{"compound": "orthorhombic Ga2LaPd2Pt", "space_group": "Cmmm", "system": "(010) biaxial strain, ε = -1.2%", "method": "PET-OMat-S (machine-learned potential)", "elastic strain energy [meV/atom]": 3.527, "average in-plane stress (tensile positive) [GPa]": -2.539}
{"compound": "monoclinic Mg3N4W", "space_group": "C2/m", "system": "(001) biaxial strain, ε = -0.5%", "method": "MACE-MPA-0 (machine-learned potential)", "V/N [Å^3/atom]": 13}
{"compound": "monoclinic C2H6Zn", "space_group": "P2_1/c", "system": "at 2 gigapascals", "method": "PET-OMat-S+D3(BJ) (machine-learned potential)", "remark": "without LO-TO splitting", "highest phonon wavenumber at q = 0 (without LO–TO splitting) [cm-1]": 3082}
{"compound": "Ti2Sn", "space_group": "P63/mmc", "method": "LDA", "V/N [Å^3/atom]": 17, "measured": "volume 17.81 Å³/atom (diffraction)"}
{"compound": "Al2C3Ti5 MAX phase", "system": "+2% [11-20] uniaxial strain, lateral dimensions fixed", "method": "HISS", "computed band gap [eV]": 0.0}
{"compound": "trigonal CuF6Pb", "space_group": "P-3", "method": "PBEsol", "remark": "doubtful", "magnetic moment [Bohr magnetons per atom]": 0.0}
{"compound": "AlGa3Te3Se", "space_group": "Cm", "system": "+0.5% biaxial strain in the (001) plane", "method": "HSE06+D3", "computed direct gap E_g,dir [eV]": 1.403, "elastic strain energy [meV/atom]": 0.434, "average in-plane stress (tensile positive) [GPa]": 0.504}
{"compound": "BaCoC2O6", "space_group": "R-3m", "method": "r2SCAN", "electronic density of states near the Fermi level (within about 0.2 eV) [states/eV per atom]": 0.453, "degree of spin polarisation around E_F [%]": -100, "largest local spin magnetic moment μ_spin [μB]": 2.641}
{"compound": "WNi5Al4", "space_group": "P4/mmm", "method": "PET-OMat-S (machine-learned potential)", "G_VRH [GPa]": 72.78, "VRH-averaged elastic modulus E [GPa]": 192.0, "C11 [GPa]": 233.9, "C12 [GPa]": 147.5, "C13 [GPa]": 158.0, "C33 [GPa]": 201.8}
{"compound": "orthorhombic C14H8ClNO2", "space_group": "P2_12_12_1", "system": "at 4.5 gigapascals", "method": "rVV10", "lowest zone-center optical phonon frequency (negative if imaginary) [cm-1]": 34.55}
{"compound": "V3AlN2", "space_group": "P63/mmc", "method": "PBEsol", "C33 [GPa]": 403.4, "C44 [GPa]": 142.5, "Poisson's ratio ν_H in the Hill approximation": 0.247, "isotropic aggregate V_P [km s⁻¹]": 8.587, "speed of sound (shear waves, polycrystal) [km s⁻¹]": 4.977, "Debye temperature (elastic) [K]": 751.6}
{"compound": "tetragonal Ag2Au8NbTa", "space_group": "P4/mmm", "system": "+1.5% [001] uniaxial strain, lateral dimensions fixed", "method": "rMS-RPBEl", "electronic density of states near the Fermi level (within about 0.4 eV) [states/eV per atom]": 0.461}
{"compound": "tetragonal CaCoSb2", "space_group": "P4/nmm", "system": "at 6 gigapascals", "method": "r2SCAN+rVV10", "electronic density of states near the Fermi level (within about 0.2 eV) [states/eV per atom]": 0.501, "degree of spin polarisation around E_F [%]": -2.77, "largest local spin magnetic moment μ_spin [μB]": 0.867}
{"compound": "tetragonal BrCe2ClSe2", "space_group": "P-4m2", "system": "+1% strain applied along the [001] axis", "method": "PET-OMat-S (machine-learned potential)", "elastic strain energy [meV/atom]": 0.774, "axial stress under uniaxial loading (tensile positive) [GPa]": 0.944}
{"compound": "orthorhombic O4Sc2Sr", "space_group": "Ama2", "method": "TASK", "computed band gap [eV]": 6.1}
{"compound": "Zr2NiPd", "space_group": "Pmc21", "method": "MACE-MPA-0 (machine-learned potential)", "bulk modulus [GPa]": 121}
{"compound": "rhombohedral IPSr2", "space_group": "R-3m", "system": "same cell size and shape as Sr2AsI", "method": "r2SCAN", "C33 [GPa]": 41.94, "C44 [GPa]": 15.58, "Poisson's ratio ν_H in the Hill approximation": 0.221, "isotropic aggregate V_P [km s⁻¹]": 3.630, "speed of sound (shear waves, polycrystal) [km s⁻¹]": 2.173, "Debye temperature (elastic) [K]": 216.4}
{"compound": "C3H20N4O10", "space_group": "Fmm2", "method": "vdW-DF3-opt2", "effective mass of electrons [mₑ]": 0.66}
{"compound": "orthorhombic S6Te2W3Zr", "space_group": "Imm2", "method": "r2SCAN", "remark": "doubtful: it includes the strain energy of another functional's geometry", "E_form [eV atom⁻¹]": -0.8}
{"compound": "orthorhombic CuPt2Si", "space_group": "Fmmm", "method": "PET-OMat-S (machine-learned potential)", "remark": "without LO-TO splitting", "highest phonon wavenumber at q = 0 (without LO–TO splitting) [cm-1]": 316}
{"compound": "monoclinic Co6PdPtTi8", "space_group": "P2/m", "method": "AM05", "electronic density of states near the Fermi level (within about 0.4 eV) [states/eV per atom]": 1.337, "degree of spin polarisation around E_F [%]": 1.59, "largest local spin magnetic moment μ_spin [μB]": 0.731}
{"compound": "cubic IrLiSnZr", "space_group": "F-43m", "method": "r2SCAN", "computed band gap [eV]": 1.8}
{"compound": "orthorhombic Ag2PdSe", "space_group": "Cmcm", "system": "(001) biaxial strain, ε = -2.25%", "method": "r2SCAN", "longest Pd bond length in the first coordination shell [Å]": 2.430, "lattice strain Δd/d_0 of the (001) planes [%]": 3.746}
{"compound": "tetragonal BW2", "space_group": "I4/mcm", "system": "-0.75% strain applied along the [001] axis", "method": "HSE06", "computed band gap [eV]": 0.0, "measured": "unstrained BW2 (I4/mcm): band gap 0 eV (a metal, no gap)"}
{"compound": "ZrTiSi4", "space_group": "P-1", "system": "+4.5% shear strain between [100] and [010]", "method": "N12-SX", "computed band gap [eV]": 0.0}
{"compound": "orthorhombic Mo3S8Zr", "space_group": "Imm2", "method": "r2SCAN+D3(BJ)", "cell parameter a [Å]": 3.253, "b lattice parameter [Å]": 24.43, "c-axis length [Å]": 5.677, "theoretical density [g/cm³]": 4.679, "mean distance to the closest neighbouring atom [Å]": 2.425, "shortest center-to-vertex distance in the S coordination polyhedron [Å]": 2.410}
{"compound": "tetragonal GePd2SiSr2", "space_group": "P4mm", "method": "HSE06", "computed band gap [eV]": 0.0}
{"compound": "tetragonal CdSe5Sn4", "space_group": "I4/m", "system": "(001) biaxial strain, ε = -0.75%", "method": "rMS-RPBEl", "remark": "doubtful: the gap is so narrow that the bands may be crossed or inverted", "computed direct gap E_g,dir [eV]": 0.289}
{"compound": "C11b AlCr2", "method": "GW (G0W0 from PBEsol)", "electronic density of states near the Fermi level (within about 0.2 eV) [states/eV per atom]": 0.843, "Fermi-surface average of v_F [10⁵ m/s]": 2.699}
{"compound": "orthorhombic Ag2Cu4Pt", "space_group": "Imm2", "system": "+3.6% [100] uniaxial strain, lateral dimensions fixed", "method": "r2SCAN", "electronic density of states near the Fermi level (within about 0.2 eV) [states/eV per atom]": 0.294, "elastic strain energy [meV/atom]": 10.42, "axial stress under uniaxial loading (tensile positive) [GPa]": 6.734}
{"compound": "orthorhombic AsGa5P2Sb2", "space_group": "Imm2", "method": "PBEsol", "speed of sound (shear waves, polycrystal) [km s⁻¹]": 2.792, "Debye temperature (elastic) [K]": 320.8}
{"compound": "orthorhombic GeO2", "space_group": "Ama2", "method": "HSE06+BSE", "binding energy of the lowest zero-momentum exciton [eV]": 1.227, "lowest bright exciton energy [eV]": 4.635, "onset of the high-absorption region (α ≥ 10/μm) [eV]": 4.760, "reflectance (589 nm) [%]": 6.931, "index of refraction n for 589 nm light": 1.715, "measured": "GeO2 (amorphous): refractive index 1.571"}